[DFT (LDA)] TiMoN2 in P4/mmm: DOS within ~0.2 eV of EF = 0.603 states/eV per atom, average Fermi velocity = 5.375 10⁵ m/s
[DFT-PBE] zinc-blende SiGe in F-43m: average volume per atom = 22.1 A^3/atom
[DFT-PBEsol] ordered Sn0.1Ge0.9 in Imm2, uniaxial [001] strain of +1.6%: unit-cell parameter a = 4.053 angstrom, b = 20.29 angstrom, unit-cell parameter c = 5.854 angstrom, calculated density = 5.330 g/cm3, mean distance to the closest neighbouring atom = 2.477 angstrom, min. Ge–1NN distance = 2.460 angstrom
[PBEsol0] ordered Sn0.5Si0.5C in P3m1, biaxially strained by -1.5% in the (0001) plane: calculated smallest valence-to-conduction band gap at the same k-point = 4.678 eV
[DFT-PBEsol] ordered In0.5GaAl0.5O3 in Cm, 3 GPa: calculated electronic band gap = 1.79 eV
[DFT (r2SCAN)] AgTiS2 in R3m, on the lattice of AgZrS2: DOS within ~0.2 eV of EF = 0.378 states/eV per atom, average Fermi velocity = 2.474 10⁵ m/s, degree of spin polarisation around EF = 94.08 %, highest spin moment of any atom = 0.771 μ_B
[DFT-PBE] RePt2Ni in P4/mmm (remark: doubtful: it includes the strain energy of another functional's geometry): E_f = 0.15 eV atom⁻¹
[SevenNet-0 (machine-learned potential)] TaTi3C4 in Pm-3m: bulk modulus = 271 GPa
[PET-MAD-S 1.6 (machine-learned potential)] Y2PICl2 in Pmmm: E_f = -1.85 eV atom⁻¹
[DFT-PBEsol] GeSb2Se2Te2 in I-4m2: unit-cell parameter a = 5.807 angstrom, unit-cell parameter c = 11.77 angstrom, calculated density = 6.105 g/cm3, mean distance to the closest neighbouring atom = 2.872 angstrom
[DFT-PBE] ordered Hf0.25Zr0.75O2 in P-42m: calculated density = 7.000 g/cm3, mean distance to the closest neighbouring atom = 2.071 angstrom
[DFT-PBEsol] SiCO4 in C2221, -2.4% uniaxial strain along [001]: distance from Si to its farthest first-shell neighbor = 1.638 angstrom, average lateral strain = 0.341 %
[MACE-MPA-0 (machine-learned potential)] ordered PtGe0.5Si0.5 in P4/mmm: average volume per atom = 15.8 A^3/atom
[r2SCAN+D3(BJ)-ATM] hexagonal GaN, biaxially strained by +0.75% in the (0001) plane: εs = 10.0 [expt.: unstrained GaN (wurtzite, P63mc): static permittivity 8.9 (298 K)]
[DFT (r2SCAN)] SrMg3 in P6_3/mmc, under biaxial strain of +2.25% in the (0001) plane, other dimensions fixed (remark: doubtful): strain-induced change in total energy = 4.222 meV/atom
[DFT-PBE] ordered NbAs0.5P0.5 in Cm, uniaxial [100] strain of +1.6%: average volume per atom = 17.0 A^3/atom
[optB88-vdW] gamma-GaSe in R3m, biaxially strained by -1% in the (0001) plane: average volume per atom = 25.6 A^3/atom [expt.: unstrained GaSe (P63/mmc): volume 24.13 Å³/atom (diffraction)]
[PET-OMAD-S (machine-learned potential)] Cs2PdF6 in Fm-3m, uniaxial [111] strain of -2%: average volume per atom = 19.9 A^3/atom [expt.: unstrained Cs2PdF6 (Fm-3m): volume 20.25 Å³/atom (diffraction)]
[PET-OMAD-S (machine-learned potential)] HfSiC2 in P6_3mc: G_VRH = 56.16 GPa, isotropic Young's modulus in the Voigt–Reuss–Hill (VRH) scheme = 151.3 GPa, elastic stiffness constant C11 = 270.6 GPa, elastic stiffness constant C12 = 107.8 GPa, elastic stiffness constant C13 = 103.0 GPa, elastic stiffness constant C33 = 320.1 GPa
[PET-OMat-S (machine-learned potential)] Nb5As6 in P6_3/mcm: average volume per atom = 19.1 A^3/atom
[PET-OMat-S (machine-learned potential)] TaNbTe5 in Pm: average volume per atom = 36.2 A^3/atom
[DFT (r2SCAN)] ordered W0.25Mo0.75N in P2/m, under uniaxial strain of +3% in the [010] direction, other dimensions fixed: DOS within ~0.2 eV of EF = 0.427 states/eV per atom
[DFT-PBEsol] CuCd2ZnO4 in P3m1 (remark: doubtful: it includes the strain energy of another functional's geometry): E_f = -0.95 eV atom⁻¹
[DFT-PBE] Fe8Co5Pd3 in Cmm2, biaxially strained by +1.5% in the (001) plane: calculated electronic band gap = 0.00 eV